Calculated properties

Calculations on PdRh$_2$ (space group Immm, orthorhombic) with MS2 yield a calculated band gap of 0.00 eV. With GGA-PBEsol, we obtain for Ag$_2$AlGaS$_2$Te$_2$ (space group P1, triclinic) a calculated band gap of 0.89 eV. Calculations on Cd$_3$Hg$_3$Se$_2$S$_4$ (space group Cm, monoclinic) with HISS yield a calculated band gap of 1.46 eV. With HSE06, we obtain for MgCdPt$_2$In$_2$ (space group P$\bar{4}$m2, tetragonal) (+2% biaxial strain parallel to (001)) a calculated band gap of 0.00 eV. With PBE0, we obtain for GaAl$_2$BN$_4$ (space group I$\bar{4}$, tetragonal) (under an applied pressure of 9 GPa) a calculated band gap of 5.10 eV. In the lab, GeSe (Pnma) shows a band gap of 1.0 eV (single crystal, optical absorption). Calculations on germanium monoselenide (space group R$\bar{3}$m, rhombohedral) with ωB97X (remark: doubtful) yield a calculated band gap of 3.39 eV. With vdW-DF, we obtain for RbTlPdF$_3$Br (space group Pm, monoclinic) (+1% biaxial strain parallel to (001)) a calculated band gap of 1.07 eV. With HSE06, we obtain for lead sesquioxide (space group P2$_1$/c, monoclinic) a calculated band gap of 2.00 eV.